[MACE-MPA-0 (machine-learned potential)] IrO₂ in P4₂/mnm, no. 136, under biaxial strain of +2.4% in the (001) plane: volume = 11 Å³ per atom [measured: unstrained IrO2 (P42/mnm): volume 10.68 Å³/atom (diffraction)]
[PBE0@PBE] tetragonal BaO₂, +2.4% (001) biaxial strain, out-of-plane dimension fixed: calculated energy gap = 4.6 eV
[GGA-PBEsol] LiTaF₆ in R3̄, no. 148 (remark: without LO-TO splitting): ω_max(Γ) = 702 cm-1
[PET-OMAD-S (machine-learned potential)] rocksalt NbC, under an applied pressure of 4 GPa: longitudinal sound velocity vl (polycrystalline) = 7.675 km s⁻¹, polycrystalline transverse sound velocity = 4.194 km s⁻¹, θD^el = 628.6 K [measured: NbC (NaCl type, Fm-3m) at ambient pressure: Debye temperature 740 K (from elastic constants)]
[GGA-PBEsol] Li₂AgSn in F4̄3m, no. 216: elastic stiffness coefficient c44 = 51.03 GPa, ν (Hill average) = 0.290
[GGA-PBEsol] RuO₂ in P4₂/mnm, no. 136, under an applied pressure of 6 GPa: ρλ along the c-axis = 11.12 10⁻¹⁶ Ω m²
[DFT-LDA] C15 Pt₂La: calculated energy gap = 0.0 eV [measured: band gap 0 eV (a metal, no gap)]
[GGA-PBEsol] iron pyrite (FeS₂): polycrystalline shear modulus in the Voigt-Reuss-Hill approximation = 151.8 GPa, VRH Young's modulus = 356.6 GPa, elastic stiffness coefficient c11 = 455.6 GPa, elastic stiffness coefficient c12 = 46.26 GPa, elastic stiffness coefficient c44 = 124.0 GPa [measured: shear modulus 132.5 GPa (pyrite, isotropic polycrystalline average), Young's modulus 299.9 GPa (pyrite), C11 361 GPa (pyrite, single crystal, 298 K), C12 31 GPa (single crystal, 300 K), C44 105.2 GPa (pyrite, single crystal, 298 K)]